First-principles data

Calculations on Au2 Ga2 Mg1 Y1 (P3̄m1) with hybrid DFT (HSE06) yield an electronic DOS in a window of about ±0.2 eV centered on the Fermi energy of 0.389 states/eV per atom. Calculations on Al1 B1 F8 Mg1 (Cm) with rVV10 yield an average bond length from B to its 4 closest atoms of 1.423 Å and an average bond length from Al to its 4 closest atoms of 1.692 Å. Calculations on Be2 S3 Se1 Zn2 (C2) with DFT-PBEsol yield a bulk modulus of 83 GPa. Calculations on chromium monoboride (Cmcm) ([001]–[010] shear strain: +1.5%) with CHGNet 0.3.0 (machine-learned potential) (remark: without LO-TO splitting) yield an ω_max(Γ) of 519 cm-1. Calculations on Au1 La2 Sr1 (P4mm) with DFT-PBEsol yield a computed band gap of 0.00 eV. With hybrid DFT (HSE06), we obtain for Al3 Pt1 Rh1 Ru1 (Amm2) an electronic DOS in a window of about ±0.2 eV centered on the Fermi energy of 0.151 states/eV per atom. With DFT-PBEsol, we obtain for In1 Rb2 Te2 Tl1 (Pm) a polycrystalline transverse sound velocity of 1.093 km/s and an elastic Debye temperature θ_D of 106.1 K. Calculations on Mo1 Pt2 (I4/mmm) (using the TaPt₂ cell parameters) with DFT (r2SCAN) yield a mean Fermi velocity ⟨v_F⟩ of 2.266 10⁵ m/s, a direction-averaged Drude plasma frequency of 2.571 eV, a ħω_p,ab of 2.744 eV, a c-axis Drude plasma frequency of 2.183 eV, an orientation-averaged ρλ product of 27.64 10⁻¹⁶ Ω m² and a basal-plane resistivity scaling figure of merit (ρ_0λ) of 25.69 10⁻¹⁶ Ω m². With DFT (r2SCAN), we obtain for Al3 Mo2 (Fdd2) an electron-phonon resistivity at 300 K of 78.4 μΩ-cm. Calculations on Al2 In2 N1 P3 (Pmm2) (ε_[010] = +3%, uniaxial) with GFN1-xTB (tight binding) yield a strain-induced change in total energy of 4.920 meV per atom and a uniaxial normal stress (compression negative) of 2.436 GPa. Calculations on Zr2VC (P-6m2) with DFT (r2SCAN) yield a volume per atom of 16.2 A^3/atom. Calculations on Ag2 Ga2 Hf1 Ir2 Ti1 (P4̄m2) with SG4 yield a volume per atom of 15.6 A^3/atom. With PET-OMat-S (machine-learned potential), we obtain for Pb4 S1 Se2 Te1 (P2/m) (under biaxial strain of +1.6% in the (001) plane) a volume per atom of 31.0 A^3/atom. With PET-OMat-S (machine-learned potential), we obtain for Ga7 N1 P6 (R3m) a formation energy from the elements of -0.33 eV/atom. With GW (G0W0 from r²SCAN), we obtain for ZnIn2Se4 (P-42m) (-2% biaxial strain in the (001) plane) a computed E_g (direct) of 2.096 eV. As measured, unstrained ZnIn2Se4 (alloy, I-42m) has a smallest direct gap of 1.82 eV. Calculations on wurtzite boron monoarsenide (P6₃mc) (ε_[0001] = -4.5%, uniaxial) with DFT-PBEsol yield a volume per atom of 13.1 A^3/atom. When unstrained BAs (F-43m) is measured, the volume is 13.63 Å³/atom (diffraction). With TM, we obtain for Ag1 Al1 Cu1 Pt1 (F4̄3m) a formation energy from the elements of -0.27 eV/atom. Calculations on WSSe (R3m) (+1.5% biaxial strain in the (0001) plane) with r²SCAN+D3(BJ) yield an a of 3.283 Å, a c lattice constant of 18.87 Å, a ρ of 8.338 g cm⁻³, a ⟨d_NN⟩ of 2.460 Å, a shortest W nearest-neighbour distance of 2.423 Å and a longest center-to-vertex distance in the W coordination polyhedron of 2.535 Å. Calculations on yttrium disulfide (C2/m) with DFT (r2SCAN) yield a volume per atom of 23.0 A^3/atom. Calculations on Li1 Se2 Zr1 (P3̄m1) (ε_[0001] = -1.5%, uniaxial) with TM yield a volume per atom of 19.3 A^3/atom. With SCAN+rVV10, we obtain for Ga2 Sr1 Y1 (Amm2) (remark: doubtful: the average over energy may be far from the value at the Fermi level itself, and can even change the other way) an electronic DOS in a window of about ±0.2 eV centered on the Fermi energy of 0.584 states/eV per atom. Calculations on Mg1 Pb2 S1 Se2 (P3̄m1) with optB88-vdW yield a computed E_g (direct) of 0.838 eV. Calculations on F4 Mo1 N2 (P1̄) (+1.6% [100] uniaxial strain, lateral dimensions fixed) with hybrid DFT (HSE06) (remark: doubtful: a control may not isolate what it is meant to, or may not be quite as described) yield a computed band gap of 2.19 eV. With PET-OMat-S (machine-learned potential), we obtain for ordered Hf₀.₅Zr₁.₅Ni (P4mm) a C44 of 42.70 GPa, a ν (Hill average) of 0.357, a v_L (polycrystal) of 4.396 km/s, a polycrystalline transverse sound velocity of 2.072 km/s and an elastic Debye temperature θ_D of 263.0 K.